DFT results

| crystal | space group | case | theory | remark | result | measured |
|---|---|---|---|---|---|---|
| trigonal Ba3SrZn3H14 | P31m | - | PBEsol | - | hole effective mass (harmonic mean over directions) 0.552 mₑ | - |
| hexagonal boron trichloride | P63/m | at a pressure of 8 GPa | PET-OMat-S+D3(BJ) (machine-learned potential) | - | bulk modulus K 46 GPa | - |
| tetragonal ZrSiS4 | I41/amd | - | HSE06 | - | cell volume per atom 21 Å³ per atom | - |
| rhombohedral LaYP2 | R-3m | - | MACE-MPA-0 (machine-learned potential) | - | Hill shear modulus 52.49 GPa; VRH Young's modulus 128.3 GPa; single-crystal elastic constant C11 140.6 GPa; single-crystal elastic constant C12 38.13 GPa; single-crystal elastic constant C13 48.14 GPa; single-crystal elastic constant C33 142.6 GPa | - |
| orthorhombic Ti2BiSb3 | Fmm2 | - | r²SCAN+rVV10 | - | D(E) averaged from about 0.2 eV below to about 0.2 eV above EF 0.312 states/eV per atom | - |
| Co2FeNi3 | P4/mmm | - | PBEsol | - | polycrystalline longitudinal sound velocity 6.411 km s⁻¹; S-wave velocity of the polycrystalline material 3.506 km s⁻¹; ΘD (elastic) 531.2 K | - |
| LaSb | P4/mmm | - | optB86b-vdW | - | D(E) averaged from about 0.2 eV below to about 0.2 eV above EF 0.806 states/eV per atom; Fermi velocity averaged over the Fermi surface 3.314 10⁵ m/s | - |
| YCrCo6 | P4/mmm | - | PBEsol | doubtful | lowest optical phonon frequency at Γ (imaginary shown as negative) 90.34 cm⁻¹ | - |
| orthorhombic UCo2Si2 | Fmmm | - | PBEsol | - | d_max from Si to its first coordination shell 2.342 Å | - |
| tetragonal CoNi3Pt4 | I4/mmm | - | PBEsol | - | D(E) averaged from about 0.2 eV below to about 0.2 eV above EF 1.404 states/eV per atom; spin polarization ratio near the Fermi energy -55.94 %; largest single-site spin moment (m_max) 1.904 μB | - |
| monoclinic C2H6N4Se2 | P21/c | - | LDA | - | calculated minimum direct energy gap 1.298 eV | - |
| orthorhombic Ti2Cu7 | Fmmm | constrained to the Ti2Co7 lattice | PBEsol | - | D(E) averaged from about 0.2 eV below to about 0.2 eV above EF 0.621 states/eV per atom; Hill shear modulus 53.26 GPa; VRH Young's modulus 148.7 GPa; Poisson's ratio (Voigt–Reuss–Hill average) 0.396; polycrystalline longitudinal sound velocity 5.963 km s⁻¹; S-wave velocity of the polycrystalline material 2.471 km s⁻¹ | - |
| cubic rubidium tantalate | Pm-3m | - | HSE06 | - | mass density 8.001 g cm⁻³; avg. NN distance rNN 2.180 Å; lattice parameter along the a axis 4.026 Å; mean distance between the rubidium site and the 12 closest atoms 2.847 Å | a = 4.041 Å (300 K, synchrotron powder XRD) |
| tetragonal Ca5Mn5O13 | P4/m | - | r²SCAN+rVV10 | not the ground state | D(E) averaged from about 0.4 eV below to about 0.4 eV above EF 0.064 states/eV per atom; spin polarization ratio near the Fermi energy 99.98 %; largest single-site spin moment (m_max) 3.290 μB | - |
| monoclinic Mo3PtS7Te | Pm | +1.2% uniaxial strain parallel to [100] | GFN1-xTB (tight binding) | doubtful: it relaxed to a cell whose proportions differ from the given one's by over 8% | total energy per atom referenced to zero strain 0.860 meV/atom; uniaxial normal stress (compression negative) 1.173 GPa | - |
| tetragonal YFeGa | P4/nmm | +1% isotropic strain within the (110) plane | PET-OMAD-S (machine-learned potential) | - | total energy per atom referenced to zero strain 1.710 meV/atom; average of the two in-plane principal stresses (tension taken as positive) 1.487 GPa | - |
| trigonal LuAgMo2O8 | P-3m1 | at a pressure of 5 GPa | N12-SX | - | calculated energy gap 4.4 eV | LuAgMo2O8 (scheelite-type, I41/a) at ambient pressure: band gap 3.08 eV |
| 2H-YCuO2 | - | biaxially strained by -4.5% in the (0001) plane, cell otherwise fixed | PBEsol | doubtful | hole effective mass (harmonic mean over directions) 8.029 mₑ | - |
| trigonal Cd2Hg4Se3Te3 | P3m1 | - | Stillinger-Weber (force field) | - | Hill shear modulus 18.50 GPa; VRH Young's modulus 49.04 GPa; single-crystal elastic constant C11 73.42 GPa; single-crystal elastic constant C12 34.36 GPa; single-crystal elastic constant C13 31.97 GPa; single-crystal elastic constant C33 76.88 GPa | - |
| tetragonal Au8In | I4/mmm | -1.5% uniaxial strain parallel to [110] | optPBE-vdW | - | calculated energy gap 0.0 eV | - |
| ZnGaAlSe4 | I-4 | - | MACE-MPA-0 (machine-learned potential) | - | single-crystal elastic constant C44 33.76 GPa; Poisson's ratio (Voigt–Reuss–Hill average) 0.257; polycrystalline longitudinal sound velocity 4.044 km s⁻¹; S-wave velocity of the polycrystalline material 2.311 km s⁻¹; ΘD (elastic) 261.0 K | - |
| trigonal SrCd2As2 | P-3m1 | +1.6% uniaxial strain parallel to [0001] | HSE06@PBE | - | calculated minimum direct energy gap 0.739 eV | - |
| Hf4MnGa | P4/mcc | - | r2SCAN | - | mass density 12.05 g cm⁻³; avg. NN distance rNN 2.668 Å; lattice parameter along the a axis 6.456 Å; lattice parameter c 5.545 Å; mean distance between the manganese site and the 10 closest atoms 2.672 Å | - |
| cubic Ga4Sb3N | Pm-3m | - | r2SCAN | doubtful | D(E) averaged from about 0.2 eV below to about 0.2 eV above EF 0.515 states/eV per atom | - |
| D0a NbPt3 | - | +0.5% isotropic strain within the (100) plane | r2SCAN | - | D(E) averaged from about 0.2 eV below to about 0.2 eV above EF 0.560 states/eV per atom; total energy per atom referenced to zero strain 1.098 meV/atom; average of the two in-plane principal stresses (tension taken as positive) 2.271 GPa | - |
| tetragonal PtCo4Al5 | P4/m | - | PET-OMat-S (machine-learned potential) | - | bulk modulus K 170 GPa | - |
| hexagonal Sc3RuCoGa4 | P-6 | -0.8% isotropic strain within the (0001) plane | PBEsol | - | D(E) averaged from about 0.2 eV below to about 0.2 eV above EF 0.596 states/eV per atom; total energy per atom referenced to zero strain 1.294 meV/atom; average of the two in-plane principal stresses (tension taken as positive) -1.483 GPa | - |
| HfTaW6S12Se4 | Imm2 | - | GFN1-xTB (tight binding) | - | D(E) averaged from about 0.4 eV below to about 0.4 eV above EF 0.297 states/eV per atom | - |
| monoclinic Au7In2Ga2 | C2/m | -1% isotropic strain within the (001) plane | HSE06 | - | calculated energy gap 0.0 eV | - |
| SrAg3Ga2 | P6/mmm | - | HSE06 | - | D(E) averaged from about 0.2 eV below to about 0.2 eV above EF 0.374 states/eV per atom | - |
| orthorhombic Sc4Al3Ge | Pmm2 | - | MACE-MPA-0 (machine-learned potential) | without LO-TO splitting | highest-frequency Γ mode without LO–TO splitting 344 cm⁻¹ | - |
| MnFe2SiGe | Pm | - | HSE06 | - | calculated energy gap 0.0 eV | - |